Computed values

Formula, Symmetry, Case, Method, Remark, Result, measured
NbW2MoS8, P3m1, "uniaxial [1-100] strain of +2.4%, laterally clamped", GFN1-xTB (tight binding), doubtful: it relaxed to a cell whose proportions differ from the given one's by over 8%, density of states N(E) averaged over approximately EF ± 0.4 eV 0.263 states/eV per atom; strain energy 4.932 meV atom⁻¹; uniaxial stress (tension positive) 3.690 GPa, -
NbV2Ge6, C222, "(010) biaxial strain, ε = -1.5%", OFR2, -, density of states N(E) averaged over approximately EF ± 0.2 eV 0.518 states/eV per atom, -
C2H2N6O4, P21/c, at 3 GPa, rVV10, -, V/N 9.7 Å³ per atom, "C2H2N6O4 (P21/c) at ambient pressure: volume = 11.47 Å³/atom (293 K, diffraction)"
Na2HI, P4/mmm, -, LDA, -, vt (polycrystal) 2.048 km s⁻¹; θD^el 229.8 K, -